{"compound": "BiLi₂Cs", "space_group": "Pmmn", "method": "r²SCAN+rVV10", "bulk elastic modulus [GPa]": 16}
{"compound": "GaZnMn (101̄1)", "space_group": "P6₃/mmc", "method": "DFT-r2SCAN", "γ_surf [J m⁻²]": 1.08}
{"compound": "Mn3V2O8", "space_group": "Cmce", "experiment": "ordered moment = 4 μB (for Mn, 3.04 K, neutron powder diffraction)", "method": "r²SCAN+U", "remark": "the magnetic order is undecided", "maximum local moment m_max [μ_B]": 4.16, "saturation magnetic polarisation Js [T]": 0.38, "energy of the lowest non-ferromagnetic order relative to the ferromagnetic state [meV per magnetic atom]": -18}
{"compound": "MgTe (110)", "space_group": "F4̄3m", "method": "DFT-r2SCAN", "ionisation energy [eV]": 6.11}
{"compound": "Y2ScFeGe3", "space_group": "C2/m", "method": "DFT-r2SCAN", "D_calc [g/cc]": 5.87, "energy relative to the most stable decomposition products [meV/atom]": 66, "E_coh [eV atom⁻¹]": 4.84, "DOS(EF) [per eV per atom]": 0.40}
{"compound": "AgIn3Sb2Te2", "space_group": "P-4m2", "method": "DFT-r2SCAN", "shear elastic modulus [GPa]": 18, "elastic modulus [GPa]": 46}
{"compound": "Ti8O13", "space_group": "R-3", "method": "the RPA on the bulk modulus (on r²SCAN's orbitals)", "bulk modulus K calculated within the RPA [GPa]": 180}
{"compound": "Cd7ZnTe8", "space_group": "F-43m", "system": "(100) surface", "method": "r²SCAN+rVV10", "γ_surf [J m⁻²]": 0.45}
{"compound": "ScLiGe", "space_group": "P4/nmm", "method": "the relaxation of a second structure type (r²SCAN)", "calculated Kohn–Sham gap change on transformation to the half-Heusler phase [eV]": 0.96, "volume difference of the half-Heusler phase relative to the original structure [%]": 15.4}
{"compound": "Rh₃Cr₂ (001)", "space_group": "I4/mmm", "method": "DFT-r2SCAN", "γ_surf [J m⁻²]": 2.04}
{"compound": "In₂CaCl₄", "space_group": "Pbam", "method": "DFT-r2SCAN", "D_calc [g/cc]": 3.16, "energy relative to the most stable decomposition products [meV/atom]": 4, "E_coh [eV atom⁻¹]": 3.45}
{"compound": "VSi₂O₆", "space_group": "C2/c", "method": "r²SCAN+U", "D_calc [g/cc]": 3.30, "energy relative to the most stable decomposition products [meV/atom]": 64}
{"compound": "IrRbF₆", "space_group": "R3̄m", "method": "DFT-r2SCAN", "formation enthalpy [eV atom⁻¹]": -2.15}
{"compound": "rock salt CaS", "experiment": "formation enthalpy = -476 kJ/mol (298 K)", "method": "r²SCAN+rVV10", "formation enthalpy [eV atom⁻¹]": -2.48}
{"compound": "Hf₂N", "space_group": "Pnnm", "method": "DFT-r2SCAN", "bulk elastic modulus [GPa]": 200}
{"compound": "Bi₃AgZr₅", "space_group": "P6₃/mcm", "method": "DFT-r2SCAN", "net magnetization [μB/atom]": 0.00}